Computed values

Task: estimate the r2SCAN+U result for Ba₂BiGaO₅ (P2₁).
Answer: calculated min. direct gap 3.24 eV

Q: What does DFT-r2SCAN give for Cr₄VWS₁₂ (Amm2)?
A: The largest local moment is 1.99 Bohr magnetons, the saturation magnetization is 0.03 T, the absolute DOS spin polarization at EF is 56 % and the E(lowest non-FM order) − E(FM) is -163 meV per magnetic atom.

Q: What does DFT-r2SCAN give for YNiSi (P6̄m2)?
A: The volume is 18.2 Å³/atom.

Task: estimate the r2SCAN+rVV10 result for TiGeNbTe4 (P21/c).
Answer: total magnetic moment per atom 0.00 μ_B/atom

Q: What does DFT-r2SCAN give for Sc₂HfSi (P4₂/n)?
A: The E_f is -0.51 eV atom⁻¹.

Task: estimate the r2SCAN+U result for FeO (C2/c).
Answer: calculated min. direct gap 1.57 eV

Task: estimate the derived from diffusion Monte Carlo on cohesion (with LDA's fixed nodes) and from the RPA on formation and cohesion (on r2SCAN's orbitals) result for B6As (Cmcm).
Answer: RPA underestimation of the cohesive energy 0.39 eV atom⁻¹

Q: What does r2SCAN+rVV10 give for Ag3Sn5Bi2 (P3m1)?
A: The E_f is 0.03 eV atom⁻¹.

Task: estimate the DFT-r2SCAN result for Ca3AlAs3 (P63/m).
Answer: volume 28.1 Å³/atom

Q: What does DFT-r2SCAN give for Li2AcV2O6 (I4/mmm)?
A: The E_f is -2.67 eV atom⁻¹.

Q: What does DFT-r2SCAN give for the (101) surface of Mn4Rh3Pt (I4/mmm)?
A: The surface formation energy is 1.96 J/m^2.

Q: What does PBEsol+DMFT at 600 K with a fixed double counting give for MnRu3 (P63/mmc)?
A: The share of the density of states projected onto magnetic ions at the poorer gap edge in dynamical mean-field theory (0 if there is no gap or a wide band sets it) is 0.00 %.

Q: What does r2SCAN+U give for Fe₈Ti₃O₁₈ (C2/m)?
A: The E_f is -2.12 eV atom⁻¹.

Task: estimate the r2SCAN+U result for CaF₂ (calcium fluoride) (P3̄1m).
Answer: total magnetic moment per atom 0.00 μ_B/atom

Task: estimate the r2SCAN+U+rVV10 result for NiSb₃O₆ (P1̄).
Answer: calculated min. direct gap 2.41 eV

Task: estimate the r2SCAN+U result for La₂NiInO₆ (Pmc2₁) (remark: the magnetic order is undecided).
Answer: largest local moment 1.25 Bohr magnetons, saturation magnetization 0.09 T, absolute DOS spin polarization at EF 100 % and E(lowest non-FM order) − E(FM) 0.0 meV per magnetic atom

Q: What does DFT-r2SCAN give for SmFe₄B (P6/mmm)?
A: The calculated density is 7.94 g/cm³, the energy relative to the most stable decomposition products is 37 meV/atom and the DOS at EF is 0.45 per eV per atom.

Q: What does DFT-r2SCAN give for WReCN (P63/mmc)?
A: The elastic shear modulus is 267 GPa and the E is 656 GPa.

Q: What does DFT-r2SCAN give for BaY₂SnSe₆ (Pnma)?
A: The calculated electronic band gap is 0.75 eV.

Q: What does DFT-r2SCAN give for Ca₂Ru₂O₇ (Ima2)?
A: The calculated density is 4.91 g/cm³ and the cohesion energy is 5.31 eV atom⁻¹.

Q: What does DFT-r2SCAN give for Sr₃NiSi₅ (P6̄2m)?
A: The calculated electronic band gap is 0.00 eV.

Task: estimate the DFT-r2SCAN result for Nb₃C (C2/m) (nonmagnetic calculation).
Answer: calculated electronic band gap 0.00 eV

Q: What does r2SCAN+U give for CuCoScF₇ (P1̄)?
A: The volume is 12.1 Å³/atom.

Q: What does r2SCAN+U give for Fe7(BF4)F20 (P1)?
A: The calculated min. direct gap is 2.89 eV.

In the lab, Se (P21/c) shows a formation enthalpy of 2.151 kJ/mol, or 0.02229 eV/atom (0 K, evaluated calorimetry).
Task: estimate the r2SCAN+rVV10 result for t-selenium.
Answer: E_f 0.00 eV atom⁻¹

Task: estimate the DFT-r2SCAN result for CoAs2 (Pnnm).
Answer: K0 140 GPa

Task: estimate the DFT-r2SCAN result for Mo₃Mn (P4/mmm).
Answer: E_f 0.10 eV atom⁻¹

In experiments on CoF2 (rutile, P42/mnm), the ordered moment is 2.57 μB (powder, for Co, neutron diffraction).
Task: estimate the r2SCAN+U result for CoF₂ (cobalt fluoride) (Pbcn).
Answer: largest local moment 2.64 Bohr magnetons, saturation magnetization 0.00 T and E(lowest non-FM order) − E(FM) -14 meV per magnetic atom

Q: What does DFT-PBEsol give for Ta5AuC4 (P63/mmc)?
A: The elastic shear modulus is 126.7 GPa and the E is 331 GPa.

Q: What does DFT-r2SCAN give for CaAuAlO₄ (P2₁/c)?
A: The calculated density is 6.40 g/cm³ and the cohesion energy is 5.15 eV atom⁻¹.

Q: What does r2SCAN+rVV10 give for GeSiS (P63/mmc)?
A: The volume is 21.6 Å³/atom.

Q: What does DFT-r2SCAN give for BaV₂Se₄ (I422)?
A: The total magnetic moment per atom is 0.00 μ_B/atom.